## platinum hydride (PtH4) (space group I41md)
PET-OMAD-S (machine-learned potential) results
remark: without LO-TO splitting
maximum zone-center phonon frequency (no LO-TO splitting): 2254 cm-1

## InGaPAs (space group Pmm2), +0.75% biaxial strain in the (001) plane
DFT-LDA results
remark: without LO-TO splitting
maximum zone-center phonon frequency (no LO-TO splitting): 325 cm-1

## hcp cobalt (space group P63/mmc)
r2SCAN meta-GGA results
remark: without LO-TO splitting
maximum zone-center phonon frequency (no LO-TO splitting): 120 cm-1

## Zn2PBr (space group R3m), -1% biaxial strain in the (0001) plane
PET-MAD-S 1.6+D3(BJ) (machine-learned potential) results
remark: without LO-TO splitting
maximum zone-center phonon frequency (no LO-TO splitting): 387 cm-1

## trigonal tellurium, -1.5% biaxial strain in the (10-10) plane, other dimensions held
PBE+D3(BJ) results
remark: without LO-TO splitting
maximum zone-center phonon frequency (no LO-TO splitting): 131 cm-1
experimental value: unstrained Te (trigonal, P3121): highest zone-centre phonon 140 cm⁻¹ (300 K, Raman scattering)

## Zn2SnGeO6 (space group R3)
rigid-ion Morse (force field) results
remark: without LO-TO splitting
maximum zone-center phonon frequency (no LO-TO splitting): 842 cm-1

## In2AlN2As (space group P3m1)
PBE+D3 results
remark: without LO-TO splitting
maximum zone-center phonon frequency (no LO-TO splitting): 740 cm-1

## magnesium cadmium zinc telluride (MgCdZnTe3) (space group P3m1), +1% biaxial strain in the (0001) plane, other dimensions held
DFT (PBE) results
remark: without LO-TO splitting
maximum zone-center phonon frequency (no LO-TO splitting): 249 cm-1